DFT results

formula & space group & case & experiment & theory & remark & calculated bandgap [eV] \\
\hline
Ge2Sb2Te5 & Cm & +1% biaxial strain in the (001) plane & unstrained Ge2Sb2Te5 (alloy, P-3m1): optical gap 0.5 eV (optical absorption edge) & DFT (PBEsol) & - & 0.00 \\
Ti3AlC2 & P63/mmc & - & band gap 0 eV (MAX phase, a metal, no gap) & rSCAN & - & 0.00 \\
Hf3Ti2Ga3 & P63/mcm & +1.2% biaxial strain in the (0001) plane & - & revPBE & - & 0.00 \\
MoSSe & - & sheet & - & DFT (PBEsol) & - & 1.61 \\
ordered In0.5Sc0.5N & P-4m2 & -1% biaxial strain in the (001) plane & - & PBE0 & - & 3.03 \\
YGaAl2N4 & P3m1 & -3% uniaxial strain along [0001] & - & DFT (PBE) & - & 2.05 \\
Al3PAs2 & I-4m2 & - & - & WC & - & 1.38 \\
Ti3Co2Ni2Si5 & Pmm2 & - & - & AM05 & - & 0.00 \\
WMoN2 & P63/mmc & +3% biaxial strain in the (0001) plane & - & vdW-DF-cx & - & 0.00 \\
ordered CdS0.75Se0.25 & Pm & - & - & r2SCAN meta-GGA & - & 1.41 \\
Hf2GeSiO8 & P3m1 & - & - & DFT (PBEsol) & - & 3.77 \\
SnSe2 (stannic selenide) & Fd-3m & - & SnSe2 (P-3m1): band gap 1.02 eV & HSE06@PBE & - & 0.93 \\
Sr2AlTaO6 (strontium aluminum tantalate) & P4/mmm & - & - & DFT (PBEsol) & - & 1.06 \\
Cd3PSb & P3m1 & at 2 GPa & - & revPBE+D3(BJ) & - & 0.00 \\
ordered Sn0.25Ge0.75S & Pm & - & Sn0.25Ge0.75S (Pnma): band gap 1.4 eV (nanostructure, diffuse reflectance) & r2SCAN meta-GGA & - & 0.15 \\
BP & P63/mmc & +0.5% uniaxial strain along [1-100] & unstrained BP (F-43m): band gap 2.0 eV (298 K) & r2SCAN meta-GGA & doubtful: so small a gap may close between the k-points & 0.06 \\
ordered W0.75Mo0.25S2 & P-6m2 & +2.4% uniaxial strain along [0001], other dimensions held & W0.75Mo0.25S2 (alloy, P63/mmc): band gap 2.27 eV (1 layer, 300 K, scanning tunnelling spectroscopy) & GFN1-xTB (tight binding) & - & 0.80 \\
Nb4VN5 & C2/m & - & - & HSE06 hybrid DFT & not the ground state & 0.00 \\
ordered MoS1.5Se0.5 & P3m1 & - & MoS1.5Se0.5 (alloy, P63/mmc): optical gap 1.79 eV (1 layer, photoluminescence) & DFT-LDA & - & 0.62 \\
InAl5P6 & Cm & -1% uniaxial strain along [010] & - & HSE06@PBE & - & 2.36 \\
BiSb2Te3 & P3m1 & - & - & HSE06 hybrid DFT & doubtful: the gap is so narrow that the bands may be crossed or inverted & 0.12 \\
ZnSbBiSe & P4/nmm & at 3 GPa & - & revTPSS & - & 0.00 \\
chalcopyrite CuInSe2 & I-42d & - & band gap 1.01 eV (chalcopyrite, quoted experimental gap-composition relation) & HSE06 hybrid DFT & - & 0.75 \\
Zn3S2Se & Cm & - & - & PBEsol+D3(BJ) & - & 1.65 \\